Sc2ZnAl in P4/mmm, +3% biaxial strain in the (110) plane, other dimensions held / PET-OMAD-S (machine-learned potential) (remark: without LO-TO splitting) / highest-frequency Γ mode without LO–TO splitting 256 cm⁻¹
cubic RhYLiP in F-43m / PET-MAD-S 1.6 (machine-learned potential) (remark: without LO-TO splitting) / highest-frequency Γ mode without LO–TO splitting 319 cm⁻¹
rhombohedral Al₃AuZr₂ in R-3m / HSE06 hybrid DFT (remark: without LO-TO splitting) / highest-frequency Γ mode without LO–TO splitting 468 cm⁻¹
cubic Ba₂LiO₆I in Fm-3m / r2SCAN meta-GGA (remark: without LO-TO splitting) / highest-frequency Γ mode without LO–TO splitting 694 cm⁻¹
ScRhAgAu in Pmmm / DFT (PBEsol) (remark: without LO-TO splitting) / highest-frequency Γ mode without LO–TO splitting 232 cm⁻¹
LiTlS in P3m1, +2.25% shear strain between [0001] and [1-100] / r2SCAN meta-GGA (remark: without LO-TO splitting) / highest-frequency Γ mode without LO–TO splitting 374 cm⁻¹
D03 AlCu₃, +2% uniaxial deformation along [001], cell otherwise fixed / DFT-LDA (remark: without LO-TO splitting) / highest-frequency Γ mode without LO–TO splitting 290 cm⁻¹
orthorhombic In₂Te in Cmcm, +1% isotropic strain within the (100) plane / r2SCAN meta-GGA (remark: without LO-TO splitting) / highest-frequency Γ mode without LO–TO splitting 109 cm⁻¹
trigonal GeSi₁₀C in P3m1 / SG4 (remark: without LO-TO splitting) / highest-frequency Γ mode without LO–TO splitting 720 cm⁻¹
monoclinic Pt₃TeS₃Se₂ in Cm / rVV10 (remark: without LO-TO splitting) / highest-frequency Γ mode without LO–TO splitting 281 cm⁻¹
trigonal Al₃GaN₂P₂ in P3m1, +4.5% (0001) biaxial strain, out-of-plane dimension fixed / r2SCAN meta-GGA (remark: without LO-TO splitting) / highest-frequency Γ mode without LO–TO splitting 679 cm⁻¹
monoclinic MoP₂ in C2/m / DFT (PBEsol) (remark: without LO-TO splitting) / highest-frequency Γ mode without LO–TO splitting 476 cm⁻¹
hexagonal SnNi₃, +1.6% isotropic strain within the (10-10) plane / r2SCAN meta-GGA (remark: without LO-TO splitting) / highest-frequency Γ mode without LO–TO splitting 262 cm⁻¹
rhombohedral Li₅HF₄ in R-3m / r2SCAN meta-GGA (remark: without LO-TO splitting) / highest-frequency Γ mode without LO–TO splitting 1131 cm⁻¹
rhombohedral Sb in R-3m, +1% biaxial strain in the (11-20) plane, other dimensions held / r2SCAN meta-GGA (remark: without LO-TO splitting) / highest-frequency Γ mode without LO–TO splitting 158 cm⁻¹; vs measured: unstrained Sb (R-3m): highest zone-centre phonon = 155.8 cm⁻¹ (single crystal, 7 K, femtosecond pump-probe reflectivity)
orthorhombic AgPtCa₆ in Amm2, [010] axis strained uniaxially by +0.75% / PET-OMAD-S (machine-learned potential) (remark: without LO-TO splitting) / highest-frequency Γ mode without LO–TO splitting 195 cm⁻¹
Zn₂SiO₄-II / DFT (PBEsol) (remark: without LO-TO splitting) / highest-frequency Γ mode without LO–TO splitting 904 cm⁻¹
tetragonal Pd₂YbSi₂ in I4/mmm, same cell size and shape as YbNi₂Si₂ / MACE-MPA-0 (machine-learned potential) (remark: without LO-TO splitting) / highest-frequency Γ mode without LO–TO splitting 547 cm⁻¹
HfMoN2 in Pmmn / DFT (PBEsol) (remark: without LO-TO splitting) / highest-frequency Γ mode without LO–TO splitting 600 cm⁻¹
TaZnGaSi in I-4m2 / HSE06 hybrid DFT (remark: without LO-TO splitting) / highest-frequency Γ mode without LO–TO splitting 323 cm⁻¹
tetragonal Be₂SSe in P-4m2, at a pressure of 3 GPa / HSE06 hybrid DFT (remark: without LO-TO splitting) / highest-frequency Γ mode without LO–TO splitting 663 cm⁻¹
orthorhombic NiMo in Pmma, same cell size and shape as MoPt / r2SCAN meta-GGA (remark: without LO-TO splitting) / highest-frequency Γ mode without LO–TO splitting 154 cm⁻¹
monoclinic AuNaS₃ in C2/c / DFT (PBEsol) (remark: without LO-TO splitting) / highest-frequency Γ mode without LO–TO splitting 414 cm⁻¹
monoclinic Sr₂N₂H in C2/c / DFT (PBEsol) (remark: without LO-TO splitting) / highest-frequency Γ mode without LO–TO splitting 1284 cm⁻¹